Ni2In-type SrF2 in P63/mmc (at 12 GPa) was studied in HSE06, where its volumetric change equals -12.94 %.
ZrNb2VN4 in P2/m (spins alternating (001) planes) was studied in PBEsol, where its average DOS within approximately ±0.4 eV of the Fermi level equals 0.563 states/eV per atom and its largest on-site spin moment equals 0.001 μB.
An atomically thin sheet of Pb$_2$SeTe was studied in LDA (remark: doubtful), where its electron affinity χ equals 3.7 eV.
Within PBE0@PBE, AgBiF$_4$ in Pmn2$_1$ is found to have a calculated band-gap energy of 4.8 eV.
Within PET-MAD-S 1.6 (machine-learned potential), Ti$_5$Al in P$\bar{6}$2m is found to have a cell volume per atom of 17 Å^3/atom.
Within MS-PBEl, TaNbCN in Cm (remark: doubtful: it includes the strain energy of another functional's geometry) is found to have an energy relative to the C2/m ordering of -1.086 meV/atom.
La$_2$Pd$_4$Pt$_2$Si in C2/m was studied in r²SCAN, where its cell volume per atom equals 19 Å^3/atom.
Within r²SCAN, Cu$_2$AuGaSe$_4$ in I$\bar{4}$2m (-2% biaxial strain in the (100) plane) is found to have a calculated band-gap energy of 0.0 eV.
Within PBEsol, Fe$_6$Si in R$\bar{3}$m (at 2.5 GPa) is found to have a lattice parameter a of 3.904 angstrom, a c lattice constant of 16.90 angstrom, a ρ$_{calc}$ of 8.109 g cm⁻³, an average nearest-neighbor distance of 2.383 angstrom, a min. Fe–1NN distance of 2.379 angstrom and a longest Fe–neighbour distance in the first coordination sphere of 2.444 angstrom.
Within LDA, Mn$_3$Pt in Pm$\bar{3}$m (spins parallel) is found to have an average DOS within approximately ±0.2 eV of the Fermi level of 1.528 states/eV per atom, a ⟨v$_F$⟩ of 2.921 10⁵ m/s, a spin polarization near the Fermi level of 8.96 % and a largest on-site spin moment of 0.269 μB. Experimentally, Mn3Pt (Pm-3m) has an ordered moment of 3 μB (for Mn, give or take 0.3, at 77 K, by neutron diffraction, on a powder).
Within LDA, Ti$_2$Fe$_7$ in Fmmm (remark: doubtful: it includes the strain energy of another functional's geometry) is found to have a heat of formation of -0.2 eV atom⁻¹.
La$_4$AgAuGa$_4$ in Cm was studied in AM05, where its calculated band-gap energy equals 0.0 eV.
Mg$_2$Ge$_2$P$_3$As in C2 was studied in PBEsol+D3 (remark: doubtful: it includes the strain energy of another functional's geometry), where its heat of formation equals -0.3 eV atom⁻¹.
Cu$_4$Al$_2$InBS$_8$ in C2 was studied in r²SCAN, where its hole effective mass m$_h$* harmonically averaged over directions equals 0.936 m0.
La$_3$V$_2$N$_6$ in I4/mmm was studied in r²SCAN, where its calculated band-gap energy equals 0.0 eV.
L12 PtCo$_3$ (-1.6% biaxial strain in the (110) plane) was studied in MEAM (force field), where its cell volume per atom equals 12 Å^3/atom.
Within PET-OMat-S (machine-learned potential), Nb$_2$FeIr$_3$ in Cmmm is found to have a cell volume per atom of 15 Å^3/atom.
Within PBEsol, RbKHgSb in P-6m2 is found to have a heat of formation of -0.3 eV atom⁻¹.
TiMnFePt in F$\bar{4}$3m was studied in LDA, where its average DOS within approximately ±0.2 eV of the Fermi level equals 0.546 states/eV per atom, its ⟨v$_F$⟩ equals 2.824 10⁵ m/s, its spin polarization near the Fermi level equals 27.62 % and its largest on-site spin moment equals 3.120 μB.
Cs$_2$Rb$_2$HgSb$_2$ in R$\bar{3}$m (+2% biaxial strain in the (0001) plane, other dimensions held) was studied in HSE06, where its electron effective mass m* equals 0.27 m0.
Ti2CoPd in P4/mmm was studied in PBEsol+DMFT, where its largest screened d-shell local moment in the paramagnetic phase equals 0.322 μB, its largest instantaneous d-shell magnetic moment equals 1.651 μB and its quasiparticle mass enhancement factor m*/m$_b$ equals 1.378.
C$_{18}$H$_{14}$O$_2$Se$_2$ in P$\bar{1}$ was studied in HSE06+D3(BJ), where its calculated direct band gap equals 1.513 eV.
HfNi$_2$Zn in P4/mmm was studied in HSEsol, where its C$_{13}$ equals 130.3 GPa, its C$_{33}$ equals 238.5 GPa, its C$_{44}$ equals 51.54 GPa, its ν$_H$ equals 0.340, its polycrystalline longitudinal elastic wave velocity v$_l$ equals 4.641 km/s and its S-wave velocity of the polycrystalline material equals 2.283 km/s.
Within HSE06, Pb2HfSe4 in I4/mmm is found to have a ρ$_{calc}$ of 7.504 g cm⁻³, an average nearest-neighbor distance of 2.669 angstrom, a lattice parameter a of 5.119 angstrom, a c lattice constant of 15.35 angstrom and a mean bond length between the Pb site and its 9 nearest neighbours of 3.432 angstrom.
Within r²SCAN, RaAgSF in P4/nmm (+1.5% uniaxial strain along [001]) is found to have an electron effective mass m* of 0.31 m0.
Within BLYP, InGaZnO4 in R3m is found to have a calculated direct band gap of 1.023 eV. When InGaZnO4 (R-3m) is measured, the band gap is 3.27 eV (powder, optical gap).
Xe in P63/mmc (at 6 GPa) was studied in GLLB-SC, where its electron effective mass m* equals 0.49 m0.
GaSbSe in Cm (at 4 GPa) was studied in r²SCAN+rVV10, where its electron effective mass m* equals 0.49 m0.
Within rev-vdW-DF2, Ta3W in Immm is found to have a calculated band-gap energy of 0.0 eV.
Within r²SCAN+rVV10, SnGe$_4$SSe$_4$ in R3m is found to have a cell volume per atom of 23 Å^3/atom.
Within r²SCAN, LiPd2Sb in Fm-3m (on the lattice of YPd2Sb) is found to have an average nearest-neighbor distance of 2.932 angstrom and a mean bond length between the Li site and its 8 nearest neighbours of 2.932 angstrom.
Within r²SCAN, VWO$_5$ in Cm is found to have a net magnetization of 0.1 μB per atom.